Crystal	Space group	Functional	Average volume per atom [Å3/atom]	observed
cobalt aluminum oxide Co2AlO4	Imma	r²SCAN	9.4	-
Cd5OS4	I-4m2	r2SCAN+rVV10	22.8	-
Zr3GeO8	I-42m	r²SCAN	11.0	volume 10.91 Å³/atom (diffraction)
HfLiON	I41md	r2SCAN+rVV10	10.9	-
Cu8CoV7O32	Fmm2	r2SCAN+U+rVV10	10.6	-
NaBC	P63/mmc	r2SCAN+rVV10	9.4	-
ZnTlPO4	P21	r²SCAN	15.0	-
VTiSiC	P-3m1	r²SCAN	12.0	-
Tl2Cu2SnTe4	Fmm2	r²SCAN	29.2	-
BiInO3	Pna21	r2SCAN+rVV10	13.9	volume 13.99 Å³/atom (diffraction)
yttrium vanadium tungsten oxide Y7V8WO32	I-4	r2SCANh	11.4	-
titanium tantalum carbide Ti4TaC4	I4/m	r²SCAN	11.4	-